Within r²SCAN, Cu4 Rb1 S4 in I4/m, #87 is found to have a magnetic moment of 0.00 μB/atom.
O7 P2 V1 in P21, #4 was studied in r²SCAN, where its magnetic moment equals 0.10 μB/atom.
Within r²SCAN, Be1 Hf1 in Pm-3m, #221 is found to have a magnetic moment of 0.00 μB/atom.
F8 K1 Ni2 in P-1, #2 was studied in r2SCAN+rVV10, where its magnetic moment equals 0.27 μB/atom.
Within r2SCAN+rVV10, Tl4ICl3 in R3m is found to have a magnetic moment of 0.00 μB/atom.
Within r2SCAN+rVV10, Br2 Cu1 O2 Sr2 in I4/mmm, #139 is found to have a magnetic moment of 0.00 μB/atom.
Within r²SCAN, Al1 Cs1 Te4 Zn2 in C222, #21 is found to have a magnetic moment of 0.00 μB/atom.
B3 Ir1 Nb3 in C2/m, #12 was studied in PBE, where its magnetic moment equals 0.00 μB/atom.
Cd3 Te4 in R-3m, #166 was studied in r2SCAN+rVV10, where its magnetic moment equals 0.00 μB/atom.
Within r2SCAN+U+rVV10, K3Fe4Cl12 in P1 is found to have a magnetic moment of 0.00 μB/atom.
Co3Cu in P63/mmc was studied in r²SCAN, where its magnetic moment equals 1.41 μB/atom.
Within PBE, Cr1 Na1 Te2 in Fd-3m, #227 is found to have a magnetic moment of 0.75 μB/atom. In experiments on Cr1 Na1 Te2 (P-3m1), the saturation moment per atom is 0.65 μB (single crystal, in a saturating field, 2 K, SQUID magnetometry).
Within r²SCAN, O6 Sc1 Sr2 Ta1 in I4/m, #87 is found to have a magnetic moment of 0.00 μB/atom.
Within PBE, F6 K2 Ti1 in P-3m1, #164 is found to have a magnetic moment of 0.00 μB/atom.
Within r²SCAN, Li1 Os1 Sn4 in I4/mcm, #140 is found to have a magnetic moment of 0.00 μB/atom.
Co2 Na1 O4 in Pmm2, #25 was studied in r2SCAN+U, where its magnetic moment equals 0.00 μB/atom.
As1 H9 N2 O4 in P21/c, #14 was studied in r2SCAN+rVV10, where its magnetic moment equals 0.00 μB/atom.
Ba2 Bi1 O6 Sc1 in R-3, #148 was studied in PBE, where its magnetic moment equals 0.00 μB/atom.
Within r²SCAN, Cu1 Mg1 P1 in F-43m, #216 is found to have a magnetic moment of 0.00 μB/atom.
Co3 Fe4 Mn2 Sn1 in R3m, #160 was studied in PBE, where its magnetic moment equals 1.91 μB/atom.
Rb2TeI6 in Fm-3m was studied in r²SCAN, where its magnetic moment equals 0.00 μB/atom.
Gd1 Hf1 Sn1 in Pnma, #62 was studied in r²SCAN, where its magnetic moment equals 2.89 μB/atom.
AlNbO4 in F-43m was studied in r²SCAN, where its magnetic moment equals 0.00 μB/atom.
Al1 Os1 in Pm-3m, #221 was studied in r²SCAN, where its magnetic moment equals 0.00 μB/atom.
Within r2SCAN+rVV10, Br10 Fe2 Hf1 in C2/m, #12 is found to have a magnetic moment of 0.00 μB/atom.
Within HSE06, Cs2 Cu1 P1 in Cmcm, #63 is found to have a magnetic moment of 0.00 μB/atom.
Ruddlesden-Popper Sr2CoO4 was studied in r2SCAN+rVV10, where its magnetic moment equals 0.30 μB/atom.
N4 Th1 Ti2 in C2/c, #15 was studied in r²SCAN, where its magnetic moment equals 0.00 μB/atom.
Within HSEsol, KAuS in Cmcm is found to have a magnetic moment of 0.00 μB/atom.
L21 TmAu2In was studied in PBE (remark: 4f moments left out), where its magnetic moment equals 0.00 μB/atom.
Within r²SCAN, Al1 Au1 Nb1 in P-6m2, #187 is found to have a magnetic moment of 0.00 μB/atom.
Fe2 Mn1 O4 in R3m, #160 was studied in r²SCAN, where its magnetic moment equals 0.69 μB/atom. Experiment gives Fe2 Mn1 O4 (spinel, Fd-3m) a saturation moment per atom of 0.657 μB.